First-principles data

| Formula | Space group | Case | experiment | Method | Remark | Result |
|---|---|---|---|---|---|---|
| InGa₃TeSe₃ | P3m1, no. 156 | Si-on-Ga substitution (next to 1 Ga and 3 Se), site fraction 1/12 | - | PBE+D3(BJ) | - | calculated energy gap between occupied and unoccupied states 0.000 eV |
| ScAlN₂ | P3m1, no. 156 | - | - | revPBE | - | calculated lowest direct bandgap 3.372 eV |
| MgCdTe₂ | P3m1, no. 156 | neutral vacancy on the Mg sublattice, 36-atom simulation cell | - | r2SCAN meta-GGA | - | mean outward NN displacement Δr around the defect -0.126 Å; maximum host-atom displacement Δr_max 0.257 Å |
| Ta2SeS3 | - | sheet | - | DFT (PBE) | doubtful: it includes the strain energy of another functional's geometry | ΔE_mix vs. isostructural 2D TaS₂ and 2D TaSe₂ -3.363 meV atom⁻¹ |
| monoclinic InSe | - | atomically thin sheet, 2-layer-thick film | InSe (gamma, layered, R3m): optical gap = 1.48 eV (few layers, 5 layers, 300 K, photoluminescence) | HSE06@PBE | - | calculated energy gap 2.10 eV |
| MgSc2Ga2 | P4/mbm | - | - | DFT-LDA | doubtful: it includes the strain energy of another functional's geometry | E_form -0.56 eV/atom |
| ZrGeTe₄(110) | Cmc2₁, no. 36 | t_film = 3.8 Å | - | HSE06@PBE | - | calculated lowest direct bandgap 2.071 eV |
| In₂GaAl₂P₅ | Cm, no. 8 | - | - | MACE-MPA-0+D3(BJ) (machine-learned potential) | - | mixing energy relative to Ga₃Al₂P₅ and In₃Al₂P₅ in the Cm structure 10.95 meV atom⁻¹ |
| AlB5N6 | Cm | - | - | rev-vdW-DF2 | - | mean interlayer d-spacing 5.898 Å |
| Ge₃Si₁₃ | Cm, no. 8 | neutral H interstitial, supercell of 32 atoms, under silicon-rich conditions | - | SevenNet-0 (machine-learned potential) | - | formation energy E_f 0.86 eV |
| MgZn₂Cd₃O₆ | Cm, no. 8 | - | - | SevenNet-0 (machine-learned potential) | - | modulus of rigidity (Hill average) 28.21 GPa; Young's modulus (Voigt–Reuss–Hill average) 77.85 GPa; highest Γ-point phonon frequency of the simulation cell 519.9 cm-1; mixing energy relative to MgZn₅O₆ and MgCd₅O₆ in the P31m structure 3.255 meV atom⁻¹ |
| ZrTiTe4 | P2/m | sheet, 3 layers | - | DFT-LDA | - | cleavage energy 0.44 J/m² |
| TiTa₂NbC₄ | P1̄, no. 2 | - | - | PW91 | - | electronic density of states near the Fermi level (within about 0.4 eV) 0.329 states/eV per atom |
| TiMoCS | P-6m2 | - | - | PET-OMat-S (machine-learned potential) | - | atomic volume 12.6 Å³ per atom |
| In₂Ga₂AlAs₅(112̄0) | R3m, no. 160 | t_film = 6.3 Å | - | DFT (PBE) | - | VBM depth below vacuum 5.04 eV |
| Hg₂Zn₂S₃Se(112̄0) | P3m1, no. 156 | t_film = 10.2 Å | - | DFT (PBE) | - | surface energy γ 0.17 J/m² |
| α-quartz SiO₂(0001) | P3₂21, no. 154 | t_film = 9.1 Å | SiO2 (quartz, P3121): mean surface energy = 0.78 J/m² (powder) | MACE-MPA-0+D3(BJ) (machine-learned potential) | - | surface energy γ 2.40 J/m² |
| Zn₅SSe₃Te(010) | Imm2, no. 44 | t_film = 4.0 Å | - | DFT (PBE) | doubtful: it includes the strain energy of another functional's geometry | surface energy γ 0.31 J/m² |
| Al₄GeO₈(001) | C2/m, no. 12 | t_film = 22.7 Å | - | rigid-ion Morse (force field) | - | surface energy γ 2.42 J/m² |
| InGa₃P₂As₂(010) | Cm, no. 8 | t_film = 8.0 Å | - | HSE06@PBE | - | VBM depth below vacuum 5.51 eV |
| Ga₂CO | P3m1, no. 156 | N-on-C substitution, site fraction 1/9 | - | DFT (PBEsol) | - | a-axis lattice constant 3.305 Å; length of lattice vector c 5.201 Å; average bond length at the dopant site (4 nearest neighbors) 1.968 Å; ΔV/V (per-atom volumes) -0.253 % |
| LaB₂O₄Br | P1̄, no. 2 | - | - | r2SCAN meta-GGA | - | crystal density 4.475 g/cm^3; nearest-neighbor distance averaged over all atoms 1.686 Å; a-axis lattice constant 4.247 Å; cell parameter along the b axis 6.660 Å; length of lattice vector c 8.483 Å; average Br nearest-neighbor distance 2.968 Å |
| GaAlN2 | P3m1 | neutral Ga vacancy (site 3 of 3), 48-atom cell | - | DFT (PBE) | - | mean outward NN displacement Δr around the defect 0.195 Å; maximum host-atom displacement Δr_max 0.278 Å |
| BaAgAs(112̄0) | P6₃/mmc, no. 194 | t_film = 11.4 Å | - | WC | - | surface energy γ 0.95 J/m² |
| Mg₂SnSiO₆ | R3, no. 146 | Sb-on-Si substitution, site fraction 1/4 | - | HSE06 hybrid DFT | - | calculated widest gap in the density of states around EF 3.292 eV; calculated energy gap between occupied and unoccupied states 0.846 eV; total magnetic moment per cell 0.988 μ_B; largest atomic spin magnetic moment 0.262 μ_B |
| ceria (CeO₂) | - | - | band gap = 3.2 eV (cubic) | HSE06 hybrid DFT | - | calculated widest gap in the density of states around EF 3.643 eV; calculated energy gap between occupied and unoccupied states 3.643 eV |
| MnVC₂ | P6̄m2, no. 187 | - | - | DFT (PBE) | - | electronic density of states near the Fermi level (within about 0.4 eV) 0.448 states/eV per atom |
| BaSrTi₂O₆ | Amm2, no. 38 | neutral O interstitial, 30-site supercell, all Δμ = 0 relative to the elemental phases | - | DFT (PBE) | - | formation energy E_f 1.63 eV |
| BaPbS₂(112̄0) | R3̄m, no. 166 | t_film = 8.7 Å | - | DFT (PBEsol) | - | surface energy γ 0.45 J/m² |
| CaH₂O₂ | P3̄m1, no. 164 | atomically thin sheet, 2-layer-thick film | - | r2SCAN+D3(BJ) | - | cleavage energy 0.53 J/m² |
| Pd₅Cu₂ | C2/m, no. 12 | - | - | WC | - | electronic density of states near the Fermi level (within about 0.2 eV) 1.275 states/eV per atom |
| HgSe | - | film, in (110) orientation,, roughly 9 Å in thickness, outermost Se sites occupied by Te | - | DFT (PBEsol) | - | VBM depth below vacuum 4.78 eV |